First-principles data

* NdCu3FeTi3O12 (R-3): r2SCAN+U atomic volume 10.3 Å³ per atom
* Ag5BiS4 (Cmc21): r2SCAN+D4 atomic volume 20.8 Å³ per atom
* Gd2OsB6 (Pbam): r2SCAN atomic volume 10.9 Å³ per atom
* TlLu2AgSe4 (R-3m): r2SCAN+rVV10 atomic volume 25.2 Å³ per atom
* ThNiRuB2 (C2/c): r2SCAN atomic volume 13.9 Å³ per atom
* copper(II) chromate (CuCrO4) (C2/c): r2SCAN+U atomic volume 14.5 Å³ per atom
* CePO4 (Cmcm): r2SCAN+U atomic volume 13.7 Å³ per atom [experimental value: CePO4 (P21/c): volume 12.48 Å³/atom (diffraction)]
* lithium cuprate (Li2CuO2) (Immm): PBE+D3 atomic volume 9.6 Å³ per atom [experimental value: volume 9.80 Å³/atom (diffraction)]
* La2UO6 (Immm): r2SCAN atomic volume 14.1 Å³ per atom
* TaOF3 (P212121): r2SCAN+rVV10 atomic volume 14.5 Å³ per atom
* Ba3MgPa2O9 (P-3m1): r2SCAN atomic volume 16.0 Å³ per atom
* RbRuBrF5 (Amm2): r2SCAN+rVV10 atomic volume 19.7 Å³ per atom
* cubic BaVO3: r2SCAN+U+rVV10 atomic volume 12.1 Å³ per atom
* Ca2BeN2 (I4/mmm): r2SCAN+rVV10 atomic volume 14.3 Å³ per atom
* Rh5PtB2 (Pmn21): r2SCAN atomic volume 12.1 Å³ per atom
* Ta3OsC (P4/nmm): r2SCAN atomic volume 14.5 Å³ per atom